Crystal	Space group	System	Theory	Remark	Result	experiment
BaGe₂Mg₄Si	#123	-	SCAN+rVV10	-	average DOS within approximately ±0.2 eV of the Fermi level 0.134 states/eV per atom	-
LiNiPd₆Pt₄	#139	-	BEEF-vdW	-	calculated band gap 0.00 eV	-
Rb₃SeTaTe₃	#160	-	N12	-	average high-frequency dielectric constant 4.520; static refractive index n(0) averaged over directions 2.126	-
CaCsH₄K	#107	-	DFT-PBEsol	-	lowest zone-centre optic mode frequency (negative when imaginary) 58.03 cm⁻¹; average high-frequency dielectric constant 3.237; static refractive index n(0) averaged over directions 1.799; birefringence (ne − no) -0.018	-
CaAgSeI	R-3m	-	r2SCAN+D3(BJ)	without LO-TO splitting	top zone-centre optical mode 240 cm⁻¹	-
CuO₈PtRu₂	#71	-1.5% equibiaxial strain in (100)	DFT (r2SCAN)	-	calculated band gap 0.00 eV	-
CrLiSe₂	#160	-	HSE12s	-	net magnetic moment μ 0.75 Bohr magnetons per atom	-
Zr2AlC	R-3m	-	hybrid DFT (HSE06)	-	average DOS within approximately ±0.2 eV of the Fermi level 0.263 states/eV per atom; ⟨vF⟩ 6.413 10⁵ m/s	-
perovskite gadolinium scandium oxide	-	-	DFT-PBEsol	without LO-TO splitting	top zone-centre optical mode 654 cm⁻¹	highest zone-centre phonon = 669 cm⁻¹ (single crystal, polarized Raman scattering at room temperature)
InBN2	P-4m2	at 4.5 GPa	GW (G0W0 from PBEsol)	-	calculated band gap 1.66 eV	-
CuNb₆Ni₂Pt₃	#12	-	DFT (r2SCAN)	-	lowest zone-centre optic mode frequency (negative when imaginary) 86.25 cm⁻¹	-
AlInO₃	#155	-	DFT (r2SCAN)	-	lowest zone-centre optic mode frequency (negative when imaginary) 155.1 cm⁻¹; mean phonon thermal conductivity κph at a temperature of 300 K 8.779 W/(m·K); lattice thermal conductivity perpendicular to the c axis at 300 K 8.935 W/(m·K); phonon thermal conductivity along the c-axis at 300 K 8.465 W/(m·K); directionally averaged lattice thermal conductivity at 300 K without isotope scattering 8.785 W/(m·K)	-
Cs₅CuO₂Te	#123	pressurized to 0.5 GPa	DFT (r2SCAN)	doubtful	average high-frequency dielectric constant 3.537; static refractive index n(0) averaged over directions 1.881	-
ordered Si₀.₅Ge₀.₅	#24	-	GFN1-xTB (tight binding)	-	volume 23.1 A^3/atom	-
CdBeSSe	Pmn21	-	DFT-PBEsol	-	E_f -0.71 eV/atom	-
L12 Au₃Ni	-	-	vdW-DF-C09	-	E_f 0.14 eV/atom	-
epsilon-Au₃In	-	under uniaxial strain of -3% in the [001] direction	DFT-PBEsol	without LO-TO splitting	top zone-centre optical mode 156 cm⁻¹	-
Au₂CaGeS₄	#23	in the unit cell of CaAg₂GeS₄	hybrid DFT (HSE06)	-	calculated band gap 0.78 eV	-
CoGa₂Se₄	#121	biaxially strained by +1.5% in the (001) plane, cell otherwise fixed	PBEsol+DMFT	-	maximum dynamically screened moment of a d shell in the paramagnetic state 2.839 Bohr magnetons; largest instantaneous d-shell magnetic moment 2.877 Bohr magnetons	-
ordered LuSBr₀.₅I₀.₅	#25	-	HSE06+D3(BJ)	-	K0 28 GPa	-
PbZrP2O8	P-3m1	on the lattice of BaZrP2O8	hybrid DFT (HSE06)	-	calculated lowest direct band-gap energy E_dir 5.516 eV	-
LaN₂OTa	#42	-	SCAN	-	volume 13.2 A^3/atom	-
caesium nitrite	#44	-	AM05	doubtful: the cell is unstable against strain in DFT	G_VRH 4.15 GPa; aggregate Young's modulus Y (VRH) 11.56 GPa; Voigt-Reuss-Hill Poisson ratio ν_VRH 0.394; speed of sound (longitudinal, polycrystalline) 2.794 km/s; transverse acoustic velocity vT in polycrystalline form 1.167 km/s; Debye temperature derived from elastic moduli 135.5 K	-
TiZn	#65	-	hybrid DFT (HSE06)	-	calculated band gap 0.00 eV	-